First-principles data

| crystal | space group | system | theory | volume [Å³/atom] | expt. |
|---|---|---|---|---|---|
| GeTeH2 | Cm | - | rev-vdW-DF2 | 25.5 | - |
| Mg$_{2}$ScSn | P4/mmm | +2.4% (001) biaxial strain | CHGNet 0.3.0 (machine-learned potential) | 22.4 | - |
| RuPd$_{5}$ | P$\bar{6}$2m | -1.5% uniaxial deformation along [11$\bar{2}$0] | r2SCAN+rVV10 | 14.4 | - |
| LiCuHgPbTe$_{4}$ | I$\bar{4}$ | - | r2SCAN+SOC | 32.4 | - |
| MgTi2W | P4/mmm | - | PBEsol | 17.3 | - |
| MoWAl | I4mm | - | LDA | 15.0 | - |
| Au$_{3}$In | P6$_{3}$/mmc | - | PBEsol | 17.9 | Au3In (Pmmn): volume = 17.98 Å³/atom (diffraction) |
| ordered Mg$_{0.8}$Zn$_{0.2}$O | Immm | at 2 GPa | PET-OMAD-S (machine-learned potential) | 9.3 | - |
| Al$_{6}$PSb$_{5}$ | P3m1 | - | PBEsol | 27.6 | - |
| BaCu$_{3}$B$_{2}$ | P6/mmm | - | r2SCAN | 13.4 | - |
| ZrGeSb | P4/nmm | +1% uniaxial deformation along [001] | HISS | 20.8 | - |
| BaAuCu | P$\bar{6}$m2 | - | BLYP | 28.2 | - |